{"compound": "monoclinic C2As4O4Se3", "space_group": "C2/c, monoclinic", "method": "rVV10", "formation energy from the elements [eV atom⁻¹]": -0.15}
{"compound": "monoclinic Ba2CuAg3O4", "space_group": "C2/m, monoclinic", "system": "+1.2% biaxial strain in the (001) plane", "method": "DFT (r2SCAN)", "maximum distance from Ba to its first-shell neighbors [Å]": 3.003, "strain perpendicular to the (001) plane [%]": -1.228}
{"compound": "orthorhombic CsGaTe2", "space_group": "Ama2, orthorhombic", "system": "+2.25% shear strain between [100] and [001]", "method": "HLE17", "electron effective mass [m0]": 1.16}
{"compound": "monoclinic C16H24Br4CuN2", "space_group": "C2, monoclinic", "method": "rVV10", "lowest q = 0 optical phonon frequency ν_opt (minus sign if imaginary) [cm^-1]": 30.23}
{"compound": "rhombohedral La2MnAlO6", "space_group": "R-3, rhombohedral", "method": "DFT (r2SCAN)", "ρ_calc [g/cm^3]": 6.586, "mean NN distance [Å]": 2.024, "lattice parameter a [Å]": 5.478, "cell parameter along the c axis [Å]": 13.26, "mean distance between the manganese site and the 6 closest atoms [Å]": 1.996}
{"compound": "tetragonal NpAsS", "space_group": "P4/nmm, tetragonal", "system": "+1.5% biaxial strain in the (001) plane, other dimensions held", "method": "DFT (r2SCAN)", "total magnetic moment per atom [μB/atom]": 1.27}
{"compound": "Ga3N2As", "space_group": "R3", "system": "at 1.5 GPa", "method": "DFT (PBEsol)", "mean atomic volume [Å^3/atom]": 14.5}
{"compound": "tetragonal NiLi8", "space_group": "I4/mmm, tetragonal", "method": "PET-OMat-S (machine-learned potential)", "mean atomic volume [Å^3/atom]": 16.8}
{"compound": "tetragonal Ce2CoRuSi2", "space_group": "P-4m2, tetragonal", "method": "mBEEF", "total magnetic moment per atom [μB/atom]": 0.32}
{"compound": "Mg3La4Ge", "space_group": "P4/mmm", "system": "+1% biaxial strain in the (110) plane", "method": "DFT (PBEsol)", "mean density of states in a window of roughly ±0.2 eV centred on E_F [states/eV per atom]": 0.965, "elastic strain energy [meV/atom]": 1.569, "average in-plane stress (tensile positive) [GPa]": 0.883}
{"compound": "monoclinic H2MnO2", "space_group": "C2/m, monoclinic", "system": "-2% biaxial strain in the (001) plane", "method": "vdW-DF-C09", "mean atomic volume [Å^3/atom]": 8.1, "measured": "unstrained H2MnO2 (P-3m1): volume 8.20 Å³/atom (300 K, diffraction)"}
{"compound": "monoclinic Nb2Mo5W5", "space_group": "P2/c, monoclinic", "system": "-0.5% biaxial strain in the (001) plane", "method": "HISS", "mean atomic volume [Å^3/atom]": 15.7}